Computed values

HfSe2 (P-3m1), As substituting for Se, under -0.75% of biaxial strain in the (0001) plane, 1 in 18
functional: PBE+D3(BJ)
substitutional energy: 1.9 eV

CdZnAl2Ga2O8 (C2/m)
functional: GGA-PBE
average distance from Ga to its 4 nearest neighbors: 2.029 Å
average distance from Al to its 4 nearest neighbors: 1.834 Å

Pd3P2S8 (P-3m1), 2D sheet, number of layers: 2
functional: DFT-LDA
direction-averaged hole mass m_h (harmonic mean): 1.143 mₑ

Cs2O (R-3m), neutral V_Cs defect, cell size N_atoms = 36
functional: WC
net spin magnetisation per cell: 0.991 Bohr magnetons
largest local magnetic moment (spin contribution): 0.172 Bohr magnetons

Hf5S2Se8 (P3m1), Sb substituting for Se (site 2 of 8), 12.5% Sb
functional: PBE+D3(BJ)
a-axis lattice constant: 3.665 Å
c-axis length: 30.72 Å
mean distance between the dopant and its 3 nearest neighbours: 3.016 Å
ΔV_atom/V_atom: 0.181 %

WMo2Si6 (C222)
functional: MACE-MPA-0 (machine-learned potential)
bulk modulus B_0: 283 GPa

zinc-blende BP (F-43m), (110) face, 20.8-Å-thick slab
functional: r²SCAN
valence band maximum below the vacuum level: 5.7 eV

MgZnCd2O4 (Pm)
functional: r²SCAN
computed bandgap: 0.9 eV

AgIn (P3m1), (11-20) face, 4.7-Å-thick slab
functional: rSCAN
remark: doubtful
D(E) averaged from about 0.2 eV below to about 0.2 eV above E_F: 0.421 states/eV per atom

ZrTa2C3 (P-3m1), neutral V_C defect (next to 3 Ta and 3 Zr), cell size N_atoms = 24
functional: DFT-LDA
D(E) averaged from about 0.4 eV below to about 0.4 eV above E_F: 0.309 states/eV per atom

Al2AsP (P-4m2)
functional: r2SCAN+D3(BJ)
ΔH_mix relative to AlP (F-43m) and AlAs (F-43m): 6.808 meV/atom

ordered Sn0.5Si0.5S0.5Te1.25Se0.25, 2D sheet
functional: GGA-PBEsol
remark: doubtful
mixing energy relative to isostructural SnSiSSe3 and SnSiSTe3 sheets: 4.887 meV/atom

FeCo2NiB4 (Amm2), neutral V_B defect (next to 2 B, 4 Co and 3 Ni), cell size N_atoms = 24
functional: GGA-PBEsol
D(E) averaged from about 0.4 eV below to about 0.4 eV above E_F: 0.666 states/eV per atom
spin polarisation in the vicinity of the Fermi level: -8.32 %
net spin magnetisation per cell: 1.396 Bohr magnetons
largest local magnetic moment (spin contribution): 0.584 Bohr magnetons

CuPt-ordered Ga0.5Al0.5As, (11-20) face, 6.0-Å-thick slab
functional: PW91
valence band maximum below the vacuum level: 5.1 eV

InTe (P63/mmc)
functional: GGA-PBEsol
computed largest energy gap near the Fermi level: 0.329 eV
computed energy of the lowest unoccupied state relative to the highest occupied state: 0.329 eV
lab value: InTe (P63/mmc): band gap 2.1 eV (film, 1 layer, scanning tunnelling spectroscopy)

Na2ZnHfO4 (C2/m), La substituting for Hf, 16.7% La
functional: GGA-PBE
computed largest energy gap near the Fermi level: 3.120 eV
computed energy of the lowest unoccupied state relative to the highest occupied state: 0.000 eV